Within DFT-PBEsol, MgZnO2 (P4/mmm) (+4.5% shear strain between [001] and [100]) is found to have a calculated minimum direct band gap of 2.704 eV. In experiments on MgZnO2 (alloy, P63mc), the band gap is 4.5 eV (film).
Within HSE06@PBE, cubic potassium antimonide (Fm-3m, #225) is found to have a calculated minimum direct band gap of 1.545 eV. In experiments on it, the band gap is 1.4 eV (cubic, p-type).
Within DFT-PBE, Mg2CdN2 (P-3m1, #164) is found to have a calculated minimum direct band gap of 0.868 eV.
Within DFT-PBEsol, AlBNAs (R3m, #160) is found to have a calculated minimum direct band gap of 0.554 eV.
CaGaSiH (P3m1) was studied in GW (G0W0@LDA), where its calculated minimum direct band gap equals 1.793 eV.
Within HSEsol, SrCd2P2 (P-3m1) (on the lattice of SrZn2P2) is found to have a calculated minimum direct band gap of 1.718 eV.
Within DFT-PBE, zinc silicon nitride (R3m, #160) (biaxially strained by -4.5% in the (0001) plane) is found to have a calculated minimum direct band gap of 0.937 eV.
antifluorite Rb2Se (Fm-3m) (-0.75% biaxial strain in the (001) plane) was studied in HSE06@PBE, where its calculated minimum direct band gap equals 2.975 eV.
Na2Te (Fm-3m) (-1.6% biaxial strain in the (001) plane) was studied in PBE0@PBE, where its calculated minimum direct band gap equals 3.568 eV.
Within DFT-PBEsol, cubic perovskite HgCsF3 (Pm-3m, #221) is found to have a calculated minimum direct band gap of 2.603 eV.
Within GW (G0W0@PBEsol), beryllium telluride (F-43m, #216) is found to have a calculated minimum direct band gap of 4.628 eV. Experiment gives it a smallest direct gap of 4.2 eV.
Within GLLB-SC, zincblende zinc sulfide (F-43m, #216) (uniaxial strain ∥ [111]: -0.5%) is found to have a calculated minimum direct band gap of 3.723 eV. Measurements on unstrained ZnS (sphalerite, F-43m) find a band gap of 3.6 eV.
Within DFT-PBEsol, silicon carbide (P3m1, #156) (+2% axial strain along [1-100] at fixed cross-section) is found to have a calculated minimum direct band gap of 2.031 eV. In the lab, unstrained SiC (cubic, F-43m) shows a smallest direct gap of 6.0 eV (300 K).
InYN2 (P-4m2, #115) was studied in PBE0, where its calculated minimum direct band gap equals 3.175 eV.
InGaN2 (P-4m2) was studied in GW (G0W0@PBE), where its calculated minimum direct band gap equals 0.916 eV. When In0.5Ga0.5N (alloy, wurtzite, P63mc) is measured, the band gap is 1.75 eV (film, 295 K, optical absorption).
rutile germanium dioxide (biaxially strained by +3% in the (001) plane) was studied in HSE03, where its calculated minimum direct band gap equals 3.049 eV. Experimentally, unstrained GeO2 (rutile, P42/mnm) has a band gap of 4.68 eV.